ordered PbS0.8Se0.2(100) in C2/m, 18.5 Å thick layer by revTPSS → calculated band gap 0.67 eV
PdCoFe2 in P4/mmm by SevenNet-l3i5 (machine-learned potential) (remark: doubtful: it relaxed to a cell whose proportions differ from the given one's by over 8%) → shear modulus (Hill average) 60.26 GPa, Young's modulus (Hill average) 159.2 GPa, elastic constant C11 263.8 GPa, elastic constant C12 36.44 GPa, elastic constant C13 133.9 GPa, elastic constant C33 203.2 GPa
Al5Co2Rh3(100) in C2/m, 6.0 Å thick layer by DFT-PBE → mean distance to the nearest neighbour 2.484 Å, distance between the film's outermost nuclei 4.740 Å, shortest distance between two atoms 2.426 Å
Mo3TaS8 in P-6m2, Fe_Mo (site 1 of 2), 1-in-9 replacement by PBE+D3(BJ) → density of states within about 0.4 eV of the Fermi level 0.303 states/eV per atom, spin polarisation near the Fermi level 19.87 %, net spin moment of the cell 1.663 μB, largest spin moment on one atom 1.139 μB
MnP-type CrP(010) in Pnma, 7.5 Å thick layer by DFT-PBEsol (remark: doubtful) → surface energy 2.48 J/m2
ordered MgSi0.75Ge0.25N2 in P1 by PBE+D3 (remark: doubtful: it includes the strain energy of another functional's geometry) → formation energy -1.12 eV/atom
Sn3TiO8 in C222, neutral V_O (site 2 of 3), 36 atoms per supercell, pure elements as reference by DFT-PBE → formation energy 3.67 eV
GeBiSbTe4, neutral Bi_Te (next to 3 Bi) in a sheet, supercell size: 28 atoms by DFT-PBE (remark: doubtful) → work function 5.12 eV
α-quartz SiO2 in P3121 by DFT-PBEsol → volume 12.9 Å³/atom [measured: volume = 12.58 Å³/atom (298 K, diffraction)]
In2GaAlO6 in Cm by DFT-PBE → mean distance from In to its 4 nearest neighbours 2.109 Å
ZnCuSe2 in R3m by SevenNet-0 (machine-learned potential) → formation energy -0.39 eV/atom
ordered Si0.5Ge0.5O2 in C2221 by PBE0 (remark: doubtful: it includes the strain energy of another functional's geometry) → energy of mixing from SiO2 and GeO2 in the P41212 structure 14.99 meV/atom
EuGeN2 in P3m1, (11-20) surface, 3.5 Å film by PET-OMat-S (machine-learned potential) → surface energy 0.20 J/m2
ordered Mg0.5Zn0.5I2 in P2/m by PBEsol+D3(BJ) → electron effective mass 0.77 m_e
Th2GaH4 in I4/mcm, Si substituting for Ga, 1 in 6 by DFT-PBEsol → substitution energy -0.24 eV
NbCoTe2, Mg substituting for Co in a sheet, 1 in 8 by DFT-PBEsol (remark: doubtful: the moment doesn't fit the electron count, so bands are partly filled on this k-mesh) → net spin moment of the cell 0.850 μB, largest spin moment on one atom 0.504 μB
BiSb3Te6 in Pm by PBE+D3(BJ) → formation energy -0.15 eV/atom
PtSnS4 in P2/m, atomically thin sheet, layer count 2 by DFT (LDA) → hole mass (harmonic mean over directions) 0.807 m_e
WVSi4(110) in C2/m, 11.7 Å thick layer by PET-OMAD-S (machine-learned potential) → surface energy 2.44 J/m2
1T-Nb2CS2 by PBE+D3(BJ) → formation energy -1.03 eV/atom
ordered Sc0.6In0.4N(100) in C2/m, 9.3 Å thick layer by rev-vdW-DF2 → ionization potential 3.97 eV
wurtzite CdSe(10-10), 11.1 Å thick layer by DFT (LDA) → mean distance to the nearest neighbour 2.552 Å, distance between the film's outermost nuclei 9.067 Å, shortest distance between two atoms 2.490 Å
NbMo in Cmmm by DFT-PBE → lattice constant a 3.227 Å, lattice constant b 4.595 Å, lattice constant c 4.524 Å, density 9.350 g/cm³, mean distance to the nearest neighbour 2.779 Å, shortest distance between two atoms 2.779 Å
C40 VSi2(0001) in P6222, 6.3 Å thick layer by PET-OMat-S (machine-learned potential) → surface energy 1.99 J/m2
NiPtV in Imm2 by PW91 → density of states within about 0.2 eV of the Fermi level 0.847 states/eV per atom, mean Fermi velocity 3.458 10⁵ m/s
ZnSnS3 in R3c by revTPSS → calculated band gap 0.46 eV
Bi2InSbS2Te4 in Pm, sheet, 2 layers by DFT (LDA) → calculated band gap 0.47 eV
V3Bi3N8 in Pm by DFT-PBE → lattice constant a 7.850 Å, lattice constant b 3.385 Å, lattice constant c 9.391 Å
α-Co in P63/mmc by DFT-PBE → density of states within about 0.4 eV of the Fermi level 0.892 states/eV per atom, spin polarisation near the Fermi level -58.16 %, largest spin moment on one atom 1.693 μB [measured: ordered moment = 1.71 μB (powder, for Co)]
CdI2-type HfS2, atomically thin sheet, layer count 4 by PBE+D3(BJ) → ionization potential 6.31 eV
CuNa3O2 in Ibam by DFT-PBEsol → lattice constant a 5.276 Å, lattice constant b 10.44 Å, lattice constant c 5.922 Å
SnCu3(0001) in P63/mmc, 4.3 Å thick layer by r²SCAN+D3(BJ) → calculated band gap 0.00 eV [measured: bulk SnCu3 (Cmcm): band gap = 0 eV (metallic, no gap)]